DFT-PBE predicts that orthorhombic AlLi2 (No. 63) has a K0 of 33 GPa.
DFT-PBE gives trigonal Al2GaP3 (No. 156) a harmonic average of the effective mass of holes over crystal directions of 0.284 m_0.
DFT-PBEsol predicts that cubic LiZr (No. 221) has a K0 of 61 GPa.
DFT-PBEsol gives a sheet of Hf2Se3Te a work function φ of 4.97 eV.
DFT-PBEsol gives tetragonal ordered Hf0.5Zr0.5O2 (No. 115) (+1% axial strain in the [001] direction) (remark: doubtful) a harmonic average of the effective mass of holes over crystal directions of 1.220 m_0.
DFT-PBE predicts that rhombohedral ordered Ge0.625Si0.375 (No. 160) (+2.25% axial strain in the [0001] direction) has a conduction-band effective mass of 0.17 m_0.
DFT-PBEsol predicts that C15 ZrMo2 (Fd-3m) has a V/N of 17.8 Å³/atom. Experimentally, ZrMo2 (Fd-3m) has a volume of 18.20 Å³/atom (diffraction).
DFT-PBEsol gives akimotoite (MgO3Si) (No. 148) ((0001)-plane biaxial strain: -3%, cell clamped out of plane) a conduction-band effective mass of 0.40 m_0.
DFT-PBEsol predicts that Cd6ZnSTe6 (Cm) (-0.5% biaxial strain in the (100) plane) has a maximum first-shell bond length around cadmium of 2.819 Å and an out-of-plane strain ε⊥ for the (100) orientation of 0.437 %.
PW91 predicts that trigonal Co2NiPt (No. 156) (-2.4% strain along [1-100], no Poisson relaxation) has a magnetic moment per atom of 1.13 Bohr magnetons per atom.
PW91 predicts that trigonal Al2LuO6Y (No. 164) has a theoretical band gap of 3.51 eV.
PET-MAD-S 1.6+D3(BJ) (machine-learned potential) gives orthorhombic F4MoN2Ti (No. 38) a V/N of 14.5 Å³/atom.